Calculated properties

## tetragonal SrCaZr₂O₆ [P4/mmm]
MACE-MPA-0+D3(BJ) (machine-learned potential) results
V/N: 14.4 Å³/atom

## cubic LaAg [Pm3̄m]
DFT-PBEsol results
V/N: 26.5 Å³/atom
expt.: volume = 26.58 Å³/atom (diffraction)

## trigonal Ta₃WC₂ [P3̄m1], P3̄m1 ordering, 25% unlike pairs
DFT-PBEsol results
V/N: 13.3 Å³/atom

## tetragonal ordered W₀.₅Mo₀.₅O₃ [P4/mmm]
MACE-MPA-0 (machine-learned potential) results
V/N: 14.3 Å³/atom